First-principles data

## Ba2SrZr2SnO9 in P3m1, -2% biaxial strain in the (0001) plane
DFT (PBE) results
volume: 14.4 Å³ per atom

## rhombohedral ordered Cd<sub>0.5</sub>Zn<sub>0.5</sub>S in R3m, #160
PBE0@PBE results
theoretical smallest valence-to-conduction band gap at the same k-point: 3.091 eV

## Fe4Co2PtNi in C2/m
DFT (PBE) results
volume: 12.1 Å³ per atom

## NiSBr, free-standing 2D crystal, lattice fixed to that of CrSBr
r2SCAN meta-GGA results
vacuum work function: 5.38 eV

## trigonal Sc<sub>2</sub>AlN<sub>3</sub> in P-3m1, #164
PET-MAD-S 1.6 (machine-learned potential) results
volume: 10.3 Å³ per atom

## orthorhombic ordered SrZr<sub>0.5</sub>Ti<sub>0.5</sub>O<sub>3</sub> in Amm2, #38, input geometry with Cm symmetry
MACE-MPA-0 (machine-learned potential) results
volume: 13.8 Å³ per atom

## hexagonal Sc<sub>5</sub>FeSb<sub>3</sub> in P6<sub>3</sub>/mcm, #193
MACE-MPA-0 (machine-learned potential) results
formation energy from the elements: -0.67 eV per atom

## tetragonal V<sub>2</sub>O<sub>5</sub> in I4/mmm, #139
CHGNet 0.3.0 (machine-learned potential) results
volume: 15.9 Å³ per atom
experiment: V2O5 (Pmmn): volume 12.80 Å³/atom (292 K, diffraction)

## hexagonal Al<sub>2</sub>B<sub>2</sub>As<sub>3</sub>P in P-6m2, #187
DFT-LDA results
density of states N(E) averaged over approximately E<sub>F</sub> ± 0.2 eV: 0.406 states/eV per atom

## monoclinic ordered In<sub>0.5</sub>Al<sub>0.5</sub>GaO<sub>3</sub> in Cm, #8, uniaxial strain ε = +1.2% along [100]
DFT (PBEsol) results
theoretical band gap E<sub>g</sub>: 2.05 eV

## α-Sn in Fd-3m, at 1.5 GPa
RPBE results
volume: 36.5 Å³ per atom
experiment: Sn (Fd-3m) at ambient pressure: volume 34.19 Å³/atom (diffraction)

## rhombohedral In in R-3m, #166
DFT (PBE) results
density of states N(E) averaged over approximately E<sub>F</sub> ± 0.4 eV: 0.453 states/eV per atom
relative total energy (Pm-3m phase taken as zero): -79.47 meV per atom

## Pd3AlPb2Cl2 in Imm2
optB88-vdW results
remark: doubtful: the k-mesh, or the interpolation on it, may be too coarse
density of states N(E) averaged over approximately E<sub>F</sub> ± 0.2 eV: 0.349 states/eV per atom

## CsCl-type CoSi in Pm-3m, #221
DFT (PBE) results
density of states N(E) averaged over approximately E<sub>F</sub> ± 0.2 eV: 0.839 states/eV per atom
average band velocity magnitude at E<sub>F</sub>: 2.507 10⁵ m/s
spin polarization P close to the Fermi level: -56.72 %
largest single-site spin moment (m<sub>max</sub>): 0.590 μB
relative total energy (P213 phase taken as zero): 203.0 meV per atom

## trigonal ordered Mg<sub>0.5</sub>Zn<sub>0.5</sub>Se in P3m1, #156, uniaxial strain ε = +0.5% along [1-100]
MACE-MPA-0 (machine-learned potential) results
remark: without LO-TO splitting
highest phonon wavenumber at q = 0 (without LO–TO splitting): 272 1/cm

## ReMo2TiS8 in Imm2, +1% uniaxial strain along [100]
GFN1-xTB (tight binding) results
remark: doubtful: it relaxed to a cell whose proportions differ from the given one's by over 8%
theoretical band gap E<sub>g</sub>: 0.00 eV